Simulation summary

compound & space group & system & method & remark & result & experiment \\
\hline
alpha-ZrNCl & Pmmn & 2D slab, 3L & DFT (LDA) & - & mean electron mass 0.32 m_e & - \\
La3B4 & Immm & - & DFT (r2SCAN) & - & energy of formation -0.38 eV/atom & - \\
CuAlTe2 & I-42d & In substituting for Al, 1 in 8 & hybrid DFT (HSE06) & - & theoretical widest gap near the Fermi level 1.901 eV; theoretical gap between filled and empty levels 1.901 eV & undoped CuAlTe2 (I-42d): band gap = 2.06 eV \\
Fe$_4$Zn$_3$ & I4/mmm & - & hybrid DFT (HSE06) & doubtful: it includes the strain energy of another functional's geometry & energy of formation 0.13 eV/atom & - \\
TiFe$_2$Ir & F$\bar{4}$3m & - & PBEsol+DMFT & - & largest lasting moment of a d shell in the paramagnet 2.635 μB; largest instantaneous moment of a d shell 2.841 μB & - \\
Ca$_2$Zn$_7$In & C222 & Cu$_{Zn}$ (site 3 of 5), substituted fraction x = 1/21 & r²SCAN+D3(BJ) & - & substitution energy 0.37 eV & - \\
YInSnBr$_6$ & P312 & V$_{Br}^{0}$, 27-atom simulation cell, with respect to the elemental phases & MACE-MPA-0 (machine-learned potential) & - & defect formation energy 2.30 eV & - \\
LaFe$_2$C$_2$(010) surface & Fddd & 6.4 Å thick layer & DFT (r2SCAN) & - & surface energy 1.50 J/m2 & - \\
ZrSn$_2$S$_5$Se & Cm & 2D slab, 1 layer thick & HSE06+D3 & - & electron affinity 5.35 eV & - \\
Fe$_4$Pt$_3$Ni$_2$ & C2/m & - & BEEF-vdW & - & net moment 1.50 μB/atom & - \\
LiBeN & P2$_1$/c & - & r²SCAN+D3(BJ)-ATM & - & energy of formation -1.03 eV/atom & - \\
Ti$_3$Zn$_2$O & P4$_1$32 & Al$_{Zn}$, substituted fraction x = 1/8 & DFT (LDA) & doubtful: it includes the strain energy of another functional's geometry & substitution energy -0.43 eV & - \\
Mg$_2$Pd$_9$In & P4/mmm & Al$_{In}$, substituted fraction x = 1/4 & PET-OMat-S (machine-learned potential) & - & substitution energy -0.65 eV & - \\
WAl$_3$ & Pmm2 & - & optB88-vdW & - & density of states within about 0.4 eV of the Fermi level 0.336 states/eV per atom & - \\
Hf6CuTe2 & P-62m & (10-10) surface, 13.0 Å film & MACE-MPA-0 (machine-learned potential) & - & surface energy 0.99 J/m2 & - \\
Ca2CdAs2 & Cmc21 & (010) surface, 16.2 Å film & hybrid DFT (HSE06) & - & theoretical smallest direct gap 1.189 eV & bulk Ca2CdAs2 (Cmc21): band gap = 1.0 eV (UV/vis absorption) \\